First-principles data

Formula & Symmetry & Case & Functional & Remark & Result & measured \\
\hline
Sc3CrO6 & R-3 & - & HSE06+D3 & - & calculated least direct gap 5.05 eV & - \\
zinc-blende GaSb & - & r2SCAN+rVV10 optimized structure & HSE06 & - & calculated least direct gap 0.87 eV & band gap 0.7 eV (zincblende, 300 K) \\
HfB$_2$O$_5$ & P2$_1$/c & - & vdW-DF-cx & - & volume 8.5 Å³/atom & - \\
BaTi$_4$O$_9$ & Pmmn & - & HSE06+D3 & - & calculated band gap 4.54 eV & band gap 3.7 eV \\
MnPSe$_3$ & R$\bar{3}$ & - & revPBE+D3 & D3 may have made this false & volume 21.2 Å³/atom & - \\
mullite-type Bi$_2$Fe$_4$O$_9$ & - & - & r2SCANh & in its own antiferromagnetic order & magnetic moment 0.00 μB/atom & - \\
alpha-AgGaO2 & R-3m & - & SCAN & - & formation energy -1.40 eV/atom & - \\
zircon-type ErVO$_4$ & - & - & PBE & - & lattice constant a 7.134 Å; lattice constant c 6.272 Å & a = 7.1, c = 6.28 Å (powder XRD) \\
double perovskite Ba$_2$EuSbO$_6$ & - & - & HSEsol & - & calculated least direct gap 3.77 eV & - \\
LuIr$_2$ & Fd$\bar{3}$m & - & r²SCAN & - & cohesive energy 7.07 eV per atom & - \\
Bi$_{12}$GeO$_{20}$ & I23 & based on the r2SCAN crystal structure & QSGW & - & calculated band gap 4.79 eV & band gap 3.25 eV (optical) \\
rutile SnO$_2$ & P4$_2$/mnm & - & r²SCAN & - & calculated band gap 1.73 eV & band gap 3.6 eV (tetragonal) \\
3R-LaCuO$_2$ & - & - & PBE0 & the highest of several in any direction & LO phonon at Γ 701 cm⁻¹ & - \\
PbFCl-type BiOBr & - & - & PBEsol & without LO-TO splitting & highest zone-center phonon 461 cm-1 & - \\
Bi4Si3O12 & I-43d & - & LDA & - & elastic constant C33 160 GPa; elastic constant C44 53.4 GPa; elastic constant C66 53.4 GPa & - \\
h-TbInO$_3$ & - & - & vdW-DF3-opt2 & - & volume 14.2 Å³/atom & volume 14.14 Å³/atom (273 K, diffraction) \\